First-principles data

orthorhombic Sb2Se3 (Pnma, #62), two-dimensional crystal, 1L nanosheet by PBE+D3(BJ) => IP 5.17 eV; vs observed: Sb2Se3 (orthorhombic, Pbnm setting, Pnma): ionisation energy = 5.13 eV ((100) face, XPS valence band edge and secondary electron cut-off)